## ScCuO₃ in Pbcm, orthorhombic
r²SCAN results
volume: 10.7 Å³ per atom

## MnRhNiGa in Pmmm, orthorhombic
SevenNet-0 (machine-learned potential) results
lowest optical phonon at the zone centre (negative if imaginary): 90.05 cm⁻¹

## RbCsSc₂S₄ in P6̄m2, hexagonal
r²SCAN results
hole mass (harmonic mean over directions): 0.637 m_e

## Ba2FeH6 in Fm-3m
PBEsol results
elastic constant C44: 17.22 GPa
median energy of the optical transitions: 6.354 eV
Poisson's ratio (Hill average): 0.300
longitudinal speed of sound in a polycrystal: 3.977 km/s
transverse speed of sound in a polycrystal: 2.127 km/s
elastic Debye temperature: 301.3 K

## KClF₆ in R3̄m, rhombohedral, biaxially strained by +1.6% in the (112̄0) plane
PBEsol results
remark: doubtful
hole mass (harmonic mean over directions): 4.508 m_e

## Sc₃N in R3̄c, rhombohedral
HSE06 results
density of states within about 0.2 eV of the Fermi level: 0.572 states/eV per atom

## LuCu₆N₈ in Fm3̄m, cubic
PBEsol results
formation energy: 0.61 eV per atom

## Rh₃Ni₃Ru₂Al₈ in P4/mmm, tetragonal, biaxially strained by +0.5% in the (001) plane
HSE06 results
density of states within about 0.4 eV of the Fermi level: 0.241 states/eV per atom
energy relative to the unstrained cell: 0.740 meV/atom
mean in-plane stress, positive in tension: 1.822 GPa

## ReO3-type tungsten trioxide
MN12-SX results
calculated band gap: 1.97 eV
expt.: WO3 (P21/c): band gap 2.75 eV

## Ca₄PtAg in C2/c, monoclinic, biaxially strained by +0.8% in the (001) plane
vdW-DF results
calculated band gap: 0.00 eV

## iridium tetrafluoride (IrF₄) in Fdd2, orthorhombic, biaxially strained by -1% in the (100) plane
HSE06 results
net magnetic moment: 0.20 μB per atom

## D019 WCo3 in P63/mmc, +0.8% biaxial strain in the (10-10) plane
r²SCAN results
remark: doubtful
volume: 11.5 Å³ per atom
expt.: unstrained WCo3 (P63/mmc): volume 11.69 Å³/atom (diffraction)

## lanthanum yttrium oxide (LaYO₃) in R3̄, rhombohedral
PBEsol results
mean electron effective mass: 0.57 electron masses

## Al₃B₃Sb₄As₂ in P3m1, trigonal, (0001)-plane biaxial strain: -2.4%, cell clamped out of plane
MN15-L results
density of states within about 0.4 eV of the Fermi level: 0.115 states/eV per atom

## Hf₂TiTe₆ in C2/m, monoclinic
r²SCAN+D3(BJ) results
mean distance from the Te site to its 3 nearest neighbours: 2.841 Å

## Rb2Si2Se5 in C2/c, -3.6% biaxial strain in the (001) plane
HSE06 results
calculated band gap: 3.50 eV